formula; space group; system; experiment; method; remark; result
Ti2FeCo2Ga; Cmcm; -; -; SevenNet-0 (machine-learned potential); -; bulk modulus 159 GPa
(11-20) HfSe surface; #187; 5.2 Å thick film; -; DFT-LDA; -; work function 3.94 eV
(110) zincblende GaAs surface; #216; 16.3 Å thick film; electron affinity = 4.07 eV (single crystal, (110) face, photoelectric threshold minus gap); WC+SOC; -; electron affinity 4.22 eV
Hf2ZrSnO8; #42; neutral Zr-on-Hf antisite defect (Zr_Hf), 24-atom simulation cell; -; r²SCAN; -; "mean outward shift of the defect site's first shell of neighbours 0.021 Å; largest shift of a host atom 0.022 Å"
WC-type MoN; P-6m2; (11-20) surface, 5.7 Å film; bulk MoN (P63mc): band gap = 0 eV (a metal, no gap); GGA-PBEsol; -; calculated band gap 0.00 eV
Mg2Ge3O8; #12; -; -; MACE-MPA-0+D3(BJ) (machine-learned potential); without LO-TO splitting; highest zone-center phonon frequency 728 cm⁻¹
BiSbSeTe2; #10; -; -; PET-OMAD-S+D3(BJ) (machine-learned potential); -; lowest optical phonon at the zone centre (negative if imaginary) 47.79 cm⁻¹
zinc-blende HfC; F-43m; (110) surface, 7.1 Å film; -; GGA-PBEsol; -; ionization potential 3.39 eV
(111) Pd3In surface; #221; 6.8 Å thick film; -; r²SCAN; doubtful: it includes the strain energy of another functional's geometry; surface energy 1.18 J/m²
(0001) CoCu2 surface; #164; 12.7 Å thick film; -; revPBE; -; work function 4.70 eV
(110) CaHF surface; #216; 11.6 Å thick film; -; GGA-PBEsol; -; electron affinity 0.89 eV
Sc2InN3; -; (001) film, ≈10-Å-thick layer, film plane {110} in the underlying cubic frame; -; revPBE; -; calculated smallest direct gap 0.802 eV
GeP; #12; -; formation enthalpy = -21 kJ/mol (298.15 K); PET-OMAD-S+D3(BJ) (machine-learned potential); -; formation energy -0.03 eV per atom
Rb3Bi; -; (0001) film, slab thickness of about 12 Å; -; GGA-PBE; -; ionization potential 2.18 eV
(010) Ru3Al surface; #71; 8.6 Å thick film; -; GGA-PBEsol; -; "mean distance to the nearest neighbour 2.569 Å; distance between the film's outermost nuclei 7.734 Å; shortest distance between two atoms 2.535 Å"
PtSSe; #10; substitutional Sb impurity at the Se site (Sb_Se), Sb doping level: 25%; -; PBE+D3(BJ); -; density of states within about 0.4 eV of the Fermi level 0.240 states/eV per atom